Calculated properties

r²SCAN predicts that CdSiPBi [I2_12_12_1] (under uniaxial strain of -1.2% in the [010] direction) (remark: doubtful: the gap is so narrow that the bands may be crossed or inverted) has a theoretical Eg of 0.10 eV.
PET-OMat-S (machine-learned potential) predicts that Al2TeS2 [Cc] has an average volume per atom of 25.2 A^3/atom.
SOGGA gives Zn4S3Se [Pmm2] (remark: without LO-TO splitting) a highest phonon wavenumber at q = 0 (without LO–TO splitting) of 332 cm⁻¹.
MACE-MPA-0 (machine-learned potential) gives YTaN2O [Pmc2_1] a bulk modulus B0 of 160 GPa.
When ZrO (Fm-3m) is measured, the volume is 12.33 Å³/atom (diffraction). SevenNet-0 (machine-learned potential) predicts that hexagonal ZrO has an average volume per atom of 12.7 A^3/atom.
LDA gives Sc3Pd2Zn3 [P-62m] an electronic density of states near the Fermi level (within about 0.2 eV) of 0.660 states/eV per atom.
r²SCAN predicts that RhAl3S6 [R-3] (under uniaxial strain of +1.6% in the [0001] direction) has a static dielectric constant κ of 15.7.
r²SCAN gives Ba4SiGeO4Se4 [Pm] (remark: without LO-TO splitting) a highest phonon wavenumber at q = 0 (without LO–TO splitting) of 897 cm⁻¹.
GGA-PBEsol gives La2CoNiO6 [R-3] (shear strain of +2.4% between the [11-20] and [1-100] directions) (remark: doubtful; without LO-TO splitting) a highest phonon wavenumber at q = 0 (without LO–TO splitting) of 573 cm⁻¹.
PET-OMat-S (machine-learned potential) predicts that Ga2Al2PAs3 [Amm2] has an average lattice thermal conductivity at 300 K of 27.10 W m-1 K-1 and an isotopically pure lattice thermal conductivity κ_pure at 300 K, averaged over x, y and z of 27.58 W m-1 K-1.
r²SCAN gives rock-salt CdS [Fm-3m] (+1% biaxial strain in the (110) plane) an E(ε) − E(0) of 1.756 meV per atom and a mean in-plane stress (negative in compression) of 1.379 GPa.
LDA gives K2Cd2OSe2 [C2/m] a wavenumber of the lowest-lying optical phonon at the Brillouin zone centre (negative if imaginary) of 61.49 cm⁻¹.
SevenNet-0 (machine-learned potential) predicts that TiZnNi6 [Cmmm] has a polycrystalline shear modulus in the Voigt-Reuss-Hill approximation of 66.68 GPa, an aggregate Young's modulus Y (VRH) of 180.1 GPa, an isotropic Poisson ratio (VRH) of 0.350, a longitudinal sound velocity vl (polycrystalline) of 5.874 km s⁻¹, a transverse elastic wave velocity in the polycrystal of 2.821 km s⁻¹ and a Debye temperature (elastic) of 418.0 K.
r²SCAN predicts that tetragonal HfO2 has a wavenumber of the lowest-lying optical phonon at the Brillouin zone centre (negative if imaginary) of 59.35 cm⁻¹.
r²SCAN predicts that GeSi7C8 [R3m] has a density ρ of 3.602 g/cm³, a mean NN distance of 1.890 angstrom, an a of 3.098 angstrom, a cell parameter along the c axis of 60.80 angstrom and an average Ge-site bond length (4 nearest neighbors) of 1.939 angstrom.
HSE06 gives MgCN2 [P6_3/mmc] (shear strain of +2.25% between the [1-100] and [11-20] directions) a theoretical direct band gap of 5.289 eV.
HSE06 gives Hf2Sn2O [P-3m1] an E_f of -0.85 eV atom⁻¹.
r²SCAN gives La2SbTe [P4/mmm] an electronic density of states near the Fermi level (within about 0.2 eV) of 0.435 states/eV per atom, a Fermi-surface average of vF of 6.277 10⁵ m/s, a ħω_p (directional average) of 3.738 eV, a basal-plane Drude plasma energy ħω_p of 3.716 eV, a ħω_p,c of 3.781 eV and an orientation-averaged ρλ product of 23.36 10⁻¹⁶ Ω m².
r²SCAN gives Fr5CuO2Po [P4/mmm] (under uniaxial strain of +1.5% in the [110] direction) an a of 6.174 angstrom, a cell parameter along the c axis of 9.704 angstrom, a density ρ of 6.374 g/cm³, a mean NN distance of 2.774 angstrom, a shortest O–X distance (X in the first shell) of 1.791 angstrom and a distance from O to its farthest first-shell neighbor of 1.791 angstrom.
r²SCAN gives Ir4As4TeSe3 [R3] (remark: without LO-TO splitting) a highest phonon wavenumber at q = 0 (without LO–TO splitting) of 274 cm⁻¹.
HSE06 predicts that Co2Zn2Ge [P-3m1] (under uniaxial strain of -2.4% in the [11-20] direction) has a wavenumber of the lowest-lying optical phonon at the Brillouin zone centre (negative if imaginary) of 118.1 cm⁻¹.
HSE06 gives CaAl2SiSn [P3m1] an electronic density of states near the Fermi level (within about 0.2 eV) of 0.125 states/eV per atom.
HSE06 predicts that BaAgSeF [P4/nmm] (under uniaxial strain of +3% in the [100] direction) has a cell parameter along the c axis of 9.345 angstrom, a density ρ of 6.222 g/cm³, a mean NN distance of 2.701 angstrom, a shortest Ba–X distance (X in the first shell) of 2.639 angstrom, a distance from Ba to its farthest first-shell neighbor of 2.684 angstrom and an average Poisson strain of -0.915 %.
HSE06 gives IrPt2Ag [Pmmm] an E_f of 0.15 eV atom⁻¹.
Measurements on N2 (Pa-3) find an optical gap of 8.5 eV (film, 6 K, VUV absorption). HSE06+D3 gives N [P6_3/mmc] a theoretical Eg of 9.24 eV.
GGA-PBEsol gives CdAl2GeN4 [I-42m] a theoretical Eg of 2.12 eV.
HSE06 predicts that Sc3NiCu2 [Cmmm] ((001) plane strained biaxially by -3%) has a theoretical Eg of 0.00 eV.
As measured, Ga2AlN3 (alloy, P63mc) has a band gap of 4.09 eV (film, photoluminescence peak). GGA-PBEsol gives Ga2AlN3 [P3m1] (+2% uniaxial strain along [0001]) a theoretical Eg of 2.12 eV.
GGA-PBEsol gives TiSiO4 [Cmmm] a highest Γ-point phonon frequency of the simulation cell of 848.9 cm⁻¹.
HSE06 gives HfNbMo2 [P4/mmm] an average volume per atom of 17.2 A^3/atom.
Experimentally, BaSi2 (P-3m1) at ambient pressure has a volume of 25.20 Å³/atom (diffraction). HSE06 predicts that trigonal BaSi2 (P = 6 GPa) has an average volume per atom of 23.2 A^3/atom.
rSCAN predicts that HfZr2ScGa4Sb4 [Imm2] has an electronic density of states near the Fermi level (within about 0.4 eV) of 0.551 states/eV per atom.